Rb2UBr6 (Fm-3m) by HLE17 → largest atomic spin magnetic moment 2.298 μB
MgCd2HgTe4 (P3m1), P3m1 atomic arrangement with 10% mixed pairs by PBEsol → energy measured from that of the P3m1 ordering with an unlike-pair fraction of 20% -1.126 meV per atom
La4Pb3 (R-3) by PBEsol → bulk modulus K 45 GPa
Y3PdIn5 (P-62m), +1.5% uniaxial strain along [1-100] by HISS → computed band-gap energy 0.0 eV
argyrodite Li6PO5Cl by LDA → volume per atom 10 Å³ per atom
boron monoselenide (Fmm2) by rev-vdW-DF2 (remark: doubtful) → electron effective mass m* 0.37 mₑ
NiSeO3 (Pnma) by B1WC (remark: not the ground state) → largest atomic spin magnetic moment 1.701 μB; vs measured: ordered moment = 2.11 μB (perovskite, for Ni, 2.3 K, neutron powder diffraction)
TiCoPtAl (F-43m) by SCAN → density of electronic states g(E) within roughly 0.2 eV on either side of the Fermi level 0.197 states/eV per atom, ⟨v_F⟩ 2.771 10⁵ m/s, electron spin polarization in an energy window around E_F 69.94 %, largest atomic spin magnetic moment 1.705 μB
germanium carbide (P-4m2) by r2SCAN → ρ 5.623 g cm⁻³, nearest-neighbor distance averaged over all atoms 1.907 Å, a 3.217 Å, cell length c 9.662 Å, mean bond length between the Ge site and its 2 nearest neighbours 1.964 Å
PbVS3 (Cmc2_1) by SevenNet-0 (machine-learned potential) → minimum optical phonon frequency ω_min at the Γ point (imaginary modes negative) -41.98 cm-1
Ta2O5 (Cmmm), +3.6% shear strain between [001] and [100] by HSE06 → computed minimum direct energy gap 4.218 eV, energy relative to the unstrained structure 3.790 meV per atom, tangential stress 2.457 GPa; vs measured: unstrained Ta2O5 (Amm2): band gap = 4.0 eV (powder, diffuse reflectance)
Ag2ZnGeSe4 (Pmn21) by r2SCAN → volume per atom 25 Å³ per atom
Au3Cu4In2 (C2/m) by PBEsol → enthalpy of formation -0.1 eV per atom
SrLi6Zn4 (P-6m2) by MACE-MPA-0 (machine-learned potential) (remark: without LO-TO splitting) → highest phonon wavenumber at q = 0 (without LO–TO splitting) 334 cm-1
BeHgGe2P4 (I-4) by LDA → computed band-gap energy 0.8 eV
KRb3Li4Te4 (I4mm), ε_biax = -1.5% in the (001) plane by WC → volume per atom 31 Å³ per atom
In4Co (Ibam), in the Mg4Co lattice by PBEsol (remark: doubtful) → magnetic moment 0.1 μB per atom
SrSnF6 (R-3) by PBEsol → a 6.178 Å, cell length c 15.16 Å, ρ 3.185 g cm⁻³, nearest-neighbor distance averaged over all atoms 2.034 Å
Co3CuAl4 (P3m1) by HSE06 → computed band-gap energy 0.0 eV
SnTiSe4 (P-42c) by vdW-DF2 → density of electronic states g(E) within roughly 0.4 eV on either side of the Fermi level 0.251 states/eV per atom
VMoB2 (Amm2) by mBEEF → density of electronic states g(E) within roughly 0.2 eV on either side of the Fermi level 0.447 states/eV per atom, ⟨v_F⟩ 4.599 10⁵ m/s
TaCu6Al5 (Cmmm) by r²SCAN+SOC → volume per atom 13 Å³ per atom
Fe4CoPd2Ni (I4/mmm), ε_biax = +1.2% in the (001) plane by LDA → energy relative to the unstrained structure 2.540 meV per atom, average in-plane normal stress (+ tensile, − compressive) 2.840 GPa
HfSiC2 (R3m), +0.75% uniaxial strain along [0001] by HSE06 → strong-absorption edge at α = 10 × 10⁴ cm⁻¹ 2.351 eV, R(589 nm) 31.00 %, n(589 nm) 3.496, optical constant k at λ = 589 nm 0.228, n(193 nm) 2.344, optical constant k at λ = 193 nm 1.722